First-principles data

InAl3NAs3 (space group Cm), +1% biaxial strain in the (001) plane by DFT-PBEsol => longest As–neighbour distance in the first coordination sphere 2.663 Å, ε⊥ (normal to the (001) plane) -1.177 %
zinc-blende CdSe (space group F4̄3m), uniaxial [110] strain of -0.5% by DFT-PBE => V/N 29.8 Å3/atom; vs measured: unstrained CdSe (P63mc): volume 28.05 Å³/atom (diffraction)
TiWAl6 (space group P4/mmm) by PW91 => formation enthalpy -0.28 eV/atom
orthorhombic Pb₂ZrSnO₆ (space group Pmm2), uniaxial [100] strain of +0.75% by DFT-r2SCAN => V/N 14.3 Å3/atom
hexagonal WSSe (space group P6̄m2), +4.5% biaxial strain parallel to (0001) by GFN1-xTB (tight binding) => strain energy 45.70 meV atom⁻¹, mean in-plane normal stress in the tension-positive convention 8.484 GPa
orthorhombic TaTiO₄ (space group Cmmm) by CHGNet 0.3.0 (machine-learned potential) => V/N 11.5 Å3/atom
rhombohedral Ba₆Cr₂W₃O₁₈ (space group R3̄m) by PBE+U => formation enthalpy -2.83 eV/atom
hexagonal La₂O₃ (space group P3̄m1) by r²SCAN+D4 (remark: doubtful) => direction-averaged hole mass mh (harmonic mean) 1.941 mₑ
tetragonal La₂NiSiO₆ (space group P4/mmm) by DFT-r2SCAN (remark: not the ground state; doubtful: it includes the strain energy of another functional's geometry) => formation enthalpy -2.98 eV/atom
HfSe₂, free-standing 2D crystal by DFT-HSE06 => calculated minimum direct energy gap 2.208 eV
monoclinic CeHf₃Si₄ (space group Pm), uniaxial [100] strain of +0.5% by DFT-r2SCAN => unit-cell parameter a 5.392 Å, b 3.802 Å, c lattice constant 7.182 Å, density ρ 8.887 g cm⁻³, average distance from each atom to its closest neighbor 2.614 Å, shortest center-to-vertex distance in the Ce coordination polyhedron 2.837 Å
Ga3InP3Sb (space group Pmm2) by DFT (LDA) (remark: doubtful: the gap is so narrow that the bands may be crossed or inverted) => calculated band gap Eg 0.14 eV
orthorhombic ZnSnPAs (space group I2₁2₁2₁) by DFT-PBEsol (remark: doubtful: the gap is so narrow that the bands may be inverted) => average electron effective mass 0.02 mₑ
Si7C6Ge (space group R3m), at 4 GPa by rSCAN => density of states within about 0.4 eV of the Fermi energy 0.115 states/eV per atom
hexagonal Fe₄HgPb (space group P6̄m2) by DFT-PBEsol => density of states within about 0.2 eV of the Fermi energy 0.987 states/eV per atom, spin polarization around the Fermi energy -57.83 %, maximum local spin moment 2.607 μB
orthorhombic InAl₅P₂As₄ (space group Pmm2), +1.2% biaxial strain parallel to (010) by PET-OMat-S (machine-learned potential) => V/N 23.9 Å3/atom